DFT results

GW (G0W0 from PBEsol) run on ScInAlN3 (P3m1, no. 156), using the ScInGaN3 cell parameters finished: theoretical band-gap energy = 2.88 eV
DFT-PBE run on In3Ga2P4As (R3m) finished: formation energy per atom = -0.27 eV atom⁻¹
rev-vdW-DF2 run on Pb2SnO3 (P21/m) finished: shortest bond length from Pb to its first coordination sphere = 2.332 Å, longest Pb bond length in the first coordination shell = 2.375 Å
BLYP run on Cu2GaN2I (I-4m2, no. 119) finished: c33 = 109.0 GPa, c44 = 18.98 GPa
DFT-PBE run on face-centered cubic cobalt finished: Debye characteristic temperature from elastic data = 499.2 K; vs experimental value: Debye temperature 410 K (cubic)
DFT-PBE run on magnesium telluride (MgTe) (F-43m, no. 216) finished: theoretical direct gap Eg,dir = 2.474 eV; vs experimental value: band gap 3.5 eV (quoted in the Experimental column of Table 1)
SevenNet-l3i5+D3(BJ) (machine-learned potential) run on Al5P4As (R3m) finished: mean atomic volume = 20.7 Å^3/atom
PBE0@PBE run on HgMg3S3Se (P3m1, no. 156) finished: theoretical band-gap energy = 2.33 eV